DFT results

crystal; symmetry; case; method; remark; result; experimental value
tetragonal Zr2TiCu; P4/mmm, #123; -; DFT (PBEsol); -; "density of states within about 0.2 eV of the Fermi level 0.784 states/eV per atom; mean Fermi velocity 3.046 10⁵ m/s"; -
Pd3InC; Pm-3m; -; DFT (PBEsol); without LO-TO splitting; highest zone-center phonon 443 cm-1; -
orthorhombic WTaGeSi3; Amm2, #38; -; hybrid DFT (HSE06); -; computed band gap 0.00 eV; -
CuAu-I-type PtMn; -; (110)-plane biaxial strain: +1.5%; optB88-vdW; -; magnetic moment 0.00 μB/atom; -
monoclinic Pt10InSn; C2/m, #12; -; PET-MAD-S 1.6 (machine-learned potential); -; bulk modulus 195 GPa; -
RbRhO2; R-3m; -; DFT (PBEsol); -; formation energy -1.06 eV/atom; -
tetragonal Au2CdSiSe4; I-42m, #121; -; DFT-LDA; -; volume 24.2 Å³/atom; -
CdPb2Zn2Se5; R3m; -; HISS+SOC; -; computed smallest direct gap 1.846 eV; -
trigonal ZrTaC2; P-3m1, #164; -; DFT (PBEsol); -; computed band gap 0.00 eV; -
GaAl2N3; Imm2; -; M11; -; computed band gap 9.66 eV; GaAl2N3 (alloy, P63mc): band gap 4.87 eV (film, optical transmittance and reflectance)
antiperovskite Sc3InN; Pm-3m, #221; -1.2% uniaxial strain parallel to [110]; DFT (r2SCAN); -; "density 4.991 g/cm³; mean distance to the nearest neighbour 2.399 Å; shortest distance from Sc to its first shell of neighbours 2.216 Å; longest distance from Sc to its first shell of neighbours 2.233 Å; mean transverse strain 0.226 %"; -
monoclinic Sn7Ge; Cm, #8; -; DFT (PBEsol); -; formation energy 0.04 eV/atom; -
monoclinic Y2TeSeF2; C2/m, #12; (010)-plane biaxial strain: +1%; MACE-MPA-0 (machine-learned potential); -; volume 23.9 Å³/atom; -
hexagonal NbAgRu; P6_3/mmc, #194; -; r²SCAN-L; -; volume 16.4 Å³/atom; -
rhombohedral YZrPSe; R3m, #160; -; SCAN+rVV10; -; "density of states within about 0.2 eV of the Fermi level 0.276 states/eV per atom; mean Fermi velocity 3.270 10⁵ m/s"; -
monoclinic MgCd2Te3; Pm, #6; -; hybrid DFT (HSE06); -; "highest zone-centre vibration of the computed cell 257.3 cm⁻¹; energy of mixing from MgTe and CdTe in the R3m structure 1.429 meV/atom"; -